Calculated properties

LaRhIr in Imma
functional: r2SCAN
energy below which phonons contribute half of the electrical resistivity at 77 K: 11 meV

Ba₂TeSe₂ in I4/mmm, CB electrons
functional: r2SCAN+SOC
Seebeck coefficient α for a doping density of 1e+18/cm³ at 600 K: -588 μV/K
Seebeck coefficient α for a doping density of 1e+19/cm³ at 600 K: -391 μV/K
Seebeck coefficient α for a doping density of 1e+20/cm³ at 600 K: -207 μV/K
Seebeck coefficient α for a doping density of 1e+21/cm³ at 600 K: -75 μV/K

BaAl₂Te₂Se₂ in Cccm, T/K = 600
functional: r2SCAN+rVV10
median speed of the phonons responsible for heat conduction along the easiest heat-flow direction: 1.3 km/s
median relaxation time of heat-carrying phonons along the highest-κ direction: 3.7 ps

BaTh(PO₄)₂ in C2/c
functional: r2SCAN
effective longitudinal optical phonon frequency: 45 meV

HfBe₅ in P6/mmm
functional: r2SCAN+SOC
remark: The undoped crystal's own electrons and holes change the coefficient by 10 μV/K or more up to 10²¹ per cm³ at 300 K, up to 10²¹ at 600 K and up to 10²¹ at 900 K, and the second set's often at heavier doping and lower temperature too. Those values hang on the overlap, and on giving electrons and holes the same relaxation time. HSE06 gives these bands no gap
Seebeck coefficient at zero doping and T = 300 K: 10 μV/K
Seebeck coefficient at zero doping and T = 600 K: 16 μV/K
Seebeck coefficient at zero doping and T = 900 K: 17 μV/K

farringtonite Mg₃(PO₄)₂
functional: r2SCAN
NN P–O separation: 1.53 Å
NN Mg–O separation: 1.97 Å

LaSiO₃F in P-62c, CB electrons
functional: r2SCAN+SOC
remark: The electrons are so heavy that they may hop rather than move in bands, which the calculation assumes
Seebeck coefficient α for a doping density of 1e+18/cm³ at 600 K: -904 μV/K
Seebeck coefficient α for a doping density of 1e+19/cm³ at 600 K: -705 μV/K
Seebeck coefficient α for a doping density of 1e+20/cm³ at 600 K: -507 μV/K
Seebeck coefficient α for a doping density of 1e+21/cm³ at 600 K: -308 μV/K

Ba₂CdWO₆ in C2/m
functional: HSE06
optical dielectric constant: 4.23
refractive index n: 2.06
birefringence Δn: 0.007
electronic zero-frequency reflectivity R(0): 0.119
optical polarizability: 18.1 Å³ per formula unit

BaMg2Sb2 in P-3m1
functional: r2SCAN+rVV10
square root of the per-axis mean-square displacement (MSD) of Ba at 298 K: 0.104 Å
square root of the per-axis mean-square displacement (MSD) of Mg at 298 K: 0.111 Å
square root of the per-axis mean-square displacement (MSD) of Sb at 298 K: 0.096 Å

C₁₂H₈FeN₁₀ in C2/m, CB electrons
functional: HSE06+SOC
remark: The electrons are so heavy that they may hop rather than move in bands, which the calculation assumes
Seebeck coefficient α for a doping density of 1e+18/cm³ at 600 K: -746 μV/K
Seebeck coefficient α for a doping density of 1e+19/cm³ at 600 K: -548 μV/K
Seebeck coefficient α for a doping density of 1e+20/cm³ at 600 K: -349 μV/K
Seebeck coefficient α for a doping density of 1e+21/cm³ at 600 K: -146 μV/K

orthorhombic Mn2B in Fddd
functional: r2SCAN
average phonon frequency ⟨ω⟩: 348 cm⁻¹
Debye characteristic temperature from the first moment of the phonon spectrum: 668 K
largest phonon band gap: 67 cm⁻¹
zero-point energy (ZPE): 64.8 meV/atom
specific heat at constant volume at 298 K: 0.485 kJ/(kg K)
experiment: Mn2B (phase not stated): Debye temperature 320 K (calorimetric, low-temperature specific heat)

AgAuF4 in Fddd
functional: r2SCAN
average on-site force constant of Ag: 49 N/m
average on-site force constant of Au: 531 N/m
average on-site force constant of F: 128 N/m

Rb₃(B₁₂H₁₂)Br in R-3m, p-type carriers
functional: HSE06+SOC
maximum S²σ/τ at 300 K: 10 ×10¹⁰ W/(m K² s)
maximum S²σ/τ at 600 K: 11 ×10¹⁰ W/(m K² s)
maximum S²σ/τ at 900 K: 10 ×10¹⁰ W/(m K² s)

MnO(OH) in Pnma
functional: r2SCAN+U and HSE06
maximum polar LO phonon wavenumber: 3115 cm⁻¹

2-MnP4 in P-1, electrons
functional: r2SCAN+SOC
remark: The undoped crystal's own electrons and holes change the coefficient by 10 μV/K or more up to 10¹⁸ per cm³ at 600 K and up to 10¹⁹ at 900 K, and the second set's often at heavier doping and lower temperature too. Those values hang on the gap, and on giving electrons and holes the same relaxation time. r2SCAN usually makes a gap too narrow. HSE06 gives these bands a gap of 1.52 eV
Seebeck coefficient α for a doping density of 1e+18/cm³ at 300 K: -574 μV/K
Seebeck coefficient α for a doping density of 1e+19/cm³ at 300 K: -378 μV/K
Seebeck coefficient α for a doping density of 1e+20/cm³ at 300 K: -206 μV/K
Seebeck coefficient α for a doping density of 1e+21/cm³ at 300 K: -101 μV/K

rock-salt CsBr in Fm-3m
functional: r2SCAN+rVV10
remark: without LO-TO splitting
highest optical phonon frequency at Γ: 81 cm⁻¹
experiment: CsBr (Pm-3m): highest zone-centre phonon 76.39 cm⁻¹ (measured phonon dispersion)

post-titanite CaGe₂O₅, CB electrons
functional: HSE06+SOC
Seebeck coefficient α for a doping density of 1e+18/cm³ at 300 K: -350 μV/K
Seebeck coefficient α for a doping density of 1e+19/cm³ at 300 K: -166 μV/K
Seebeck coefficient α for a doping density of 1e+20/cm³ at 300 K: -47 μV/K

Sr2ZnSbAs in Cmc21
functional: r2SCAN+rVV10 and r2SCAN
stiffness matrix element C44: 23.3 GPa
stiffness matrix element C55: 28.2 GPa
stiffness matrix element C66: 33.1 GPa

MgIn2Se4 in R-3m
functional: HSE06+SOC
ratio of a-axis electrical conductivity to relaxation time at 900 K without doping: 0.0055 ×10¹⁸ per Ω m s
intrinsic electrical conductivity in the c direction divided by the relaxation time at 900 K: 0.0041 ×10¹⁸ per Ω m s

Sr₃GaN₃ in P6₃/m
functional: r2SCAN
square root of the per-axis mean-square displacement (MSD) of Sr at 0 K: 0.040 Å
square root of the per-axis mean-square displacement (MSD) of Ga at 0 K: 0.039 Å
square root of the per-axis mean-square displacement (MSD) of N at 0 K: 0.061 Å

Pb2Sb2O7 in Ima2, electrons
functional: r2SCAN+SOC
Seebeck coefficient α for a doping density of 1e+18/cm³ at 300 K: -507 μV/K
Seebeck coefficient α for a doping density of 1e+19/cm³ at 300 K: -314 μV/K
Seebeck coefficient α for a doping density of 1e+20/cm³ at 300 K: -144 μV/K
Seebeck coefficient α for a doping density of 1e+21/cm³ at 300 K: -40 μV/K

Cs₂Li₂GeO₄ in P-1
functional: r2SCAN
square root of the per-axis mean-square displacement (MSD) of Cs at 0 K: 0.047 Å
square root of the per-axis mean-square displacement (MSD) of Li at 0 K: 0.081 Å
square root of the per-axis mean-square displacement (MSD) of Ge at 0 K: 0.039 Å
square root of the per-axis mean-square displacement (MSD) of O at 0 K: 0.065 Å

GaVO₄ in Cmcm, T/K = 600
functional: r2SCAN
cubic anharmonic force as a percentage of the harmonic force at classical thermal displacements: 19
Γ_4ph as a percentage of Γ_total for heat-carrying phonons: 8
wave-like tunneling share of κ_L in percent: 9

Cs₂CdV₂O₆Cl₂ in Cm
functional: r2SCAN
maximum longitudinal piezoelectric stress coefficient: 0.68 C m⁻²
effective d_33 along the optimum direction: 25.2 pC/N
highest piezoelectric d constant for shear deformation: 28.7 pC/N
abs(d_h): 22.3 pC/N
highest longitudinal piezoelectric coefficient g: 258 mV m/N
max. coupling kt²: 16.0 %